Simulation summary

D022 NbAl₃ (I4/mmm), Ge_Al defect (site 2 of 2), 1 in 27 by PBE -> density of states within about 0.4 eV of the Fermi level 0.159 states/eV per atom
monoclinic Cd₃Se₂S (Cc) by Stillinger-Weber (force field) -> highest zone-centre vibration of the computed cell 356.1 cm⁻¹, energy of mixing from CdSe and CdS in the F-43m structure 3.133 meV/atom
In4Ga2As3P3 (P1) by rSCAN (remark: doubtful: it includes the strain energy of another functional's geometry) -> formation energy -0.4 eV/atom
monoclinic Al₈P₃As₂Sb₃ (Pm) by mBJ -> mean electron effective mass 0.33 m_e
fluorite-type PtAl2 (Fm-3m), (110) surface, 10.5 Å film by PBE -> work function 4.5 eV
cubic AlSb by r2SCAN -> bulk modulus 56 GPa; vs lab value: bulk modulus = 58.2 GPa (zincblende)
orthorhombic TaNbO₅ (Pmn2₁) by PBEsol -> volume 14 Å³/atom
orthorhombic Fe₄Co₆MnNi₅ (Fmmm) by PBEsol -> net magnetic moment 1.6 μB/atom
hcp Sc (P6₃/mmc), (0001) facet, 20.6 Å film by PBE -> work function 3.5 eV; vs lab value: Sc (P63/mmc): work function = 3.5 eV
hcp Li (P6₃/mmc) by PBEsol -> lattice constant a 3.073 Å, lattice constant c 4.991 Å; vs lab value: a = 3.111 Å (β (A3, hcp), below 78 K)
MoSSe, sheet by optB86b-vdW -> calculated widest gap near the Fermi level 1.574 eV, calculated gap between filled and empty levels 1.574 eV
NbCrGe (P-62m), (10-10) surface, 11.6 Å film by revPBE (remark: doubtful: it includes the strain energy of another functional's geometry) -> surface energy 2.3 J/m2